First-principles data

Q: What does DFT-PBEsol give for RbSnBr₃ (rubidium tin bromide) in R3̄c, #167?
A: The calculated band gap is 0.77 eV.

Task: estimate the OFR2 result for BaSrHfNbO₆ in F4̄3m, #216.
Answer: calculated band gap 0.00 eV

Q: What does DFT-HSE06 give for Ga₃SbTe₂ in P3̄m1, #164?
A: The calculated band gap is 0.00 eV.

Q: What does MGGAC give for SrAg₂SiS₄ in I222, #23?
A: The calculated band gap is 1.57 eV.
As measured, SrAg2SiS4 (tetragonal, I-42m) has a band gap of 2.08 eV.

Task: estimate the DFT-PBEsol result for ordered Cd₀.₇₅Hg₀.₂₅Pt in I4/mmm, #139.
Answer: calculated band gap 0.00 eV

Task: estimate the WC result for tetragonal scheelite BVO (under uniaxial strain of +2% in the [001] direction).
Answer: calculated band gap 2.13 eV

Task: estimate the DFT-HSE06 result for Cs3F2Br in P-3m1 (-4.5% biaxial strain in the (10-10) plane).
Answer: calculated band gap 5.57 eV

Task: estimate the DFT-PBEsol result for InGa2AlAs4 in Amm2 (-1% uniaxial strain along [100]).
Answer: calculated band gap 0.29 eV

Task: estimate the WC result for GeSi₅ in Imm2, #44 (under uniaxial strain of +1% in the [001] direction).
Answer: calculated band gap 0.40 eV

Task: estimate the DFT-PBEsol result for Al₃PSb₂ in P3m1, #156 (under uniaxial strain of +0.8% in the [0001] direction).
Answer: calculated band gap 0.21 eV

Task: estimate the RS-DDH result for KCdSbBr₃Cl₃ in P1, #1.
Answer: calculated band gap 4.87 eV

Q: What does DFT-PBEsol give for BaSrH₃I in C2/m, #12 (using the BaSrH₃Br cell parameters)?
A: The calculated band gap is 1.88 eV.

Task: estimate the MS0 result for AgNiGaAl in P4mm, #99.
Answer: calculated band gap 0.00 eV

Task: estimate the DFT-HSE06 result for AsTeF in P6₃mc, #186.
Answer: calculated band gap 1.81 eV

Q: What does DD-RSH-CAM give for NaLuBi₂O₆ in R3, #146?
A: The calculated band gap is 2.19 eV.

Task: estimate the HISS result for CaSn₂ in P3̄m1, #164 (under uniaxial strain of +3% in the [112̄0] direction).
Answer: calculated band gap 0.00 eV

Task: estimate the mBEEF result for vacancy-ordered double perovskite cesium tellurium bromide in Fm3̄m, #225.
Answer: calculated band gap 2.40 eV
Experiment gives it an optical gap of 2.68 eV (powder, UV-visible absorption).

Task: estimate the DFT-PBEsol result for Mg₂AsCl in P4/mmm, #123.
Answer: calculated band gap 0.00 eV

Q: What does HSEsol give for ordered Mg₀.₅Cd₀.₅Se in P4/mmm, #123?
A: The calculated band gap is 0.25 eV.

Task: estimate the HISS+SOC result for ordered Ti₀.₂₅Zr₀.₇₅S₀.₂₅Se₁.₇₅ in P3m1, #156 (under biaxial strain of -0.5% in the (0001) plane).
Answer: calculated band gap 0.76 eV

Q: What does DFT-HSE06 give for AuCu2Ag in Pmmm?
A: The calculated band gap is 0.00 eV.

Task: estimate the DFT-HSE06 result for TiN (titanium nitride) in R3m, #160.
Answer: calculated band gap 0.00 eV
When TiN (phase not stated) is measured, the band gap is 0 eV (metallic, no gap).

Q: What does DFT-HSE06 give for Cs₂Na₂ZrS₃Se in P1, #1?
A: The calculated band gap is 3.95 eV.

Task: estimate the DFT-r2SCAN result for Ag₂GeCdCl₆ in R3, #146.
Answer: calculated band gap 2.86 eV

Task: estimate the HSEsol result for MgHgTe2 in P3m1 (at 2 GPa).
Answer: calculated band gap 1.05 eV

Q: What does DFT-HSE06 give for LaSb₂O₄Cl in P4/mmm, #123 (using the LuSb₂O₄Cl cell parameters)?
A: The calculated band gap is 1.43 eV.

Q: What does DFT-PBEsol give for wurtzite indium antimonide in P6₃mc, #186 (strained +1.8% in shear between [11̄00] and [0001])?
A: The calculated band gap is 0.00 eV.
When unstrained InSb (ZnS type, F-43m) is measured, the band gap is 0.17 eV (298 K).

Q: What does GFN1-xTB (tight binding) give for SnSi₅C₆ in Pmm2, #25?
A: The calculated band gap is 1.76 eV.

Q: What does r2SCAN+rVV10 give for ZrV₂S₄Se₂ in P3̄m1, #164?
A: The calculated band gap is 0.00 eV.

Q: What does DFT-HSE06 give for Ta₃Nb₃As₃Sb₂P in C2, #5 (pressurized to 4 GPa)?
A: The calculated band gap is 0.00 eV.

Q: What does DFT-HSE06 give for Al₂SbBi in P4̄m2, #115?
A: The calculated band gap is 1.13 eV.

Task: estimate the DFT (LDA) result for SnSeTe in P-3m1.
Answer: calculated band gap 0.00 eV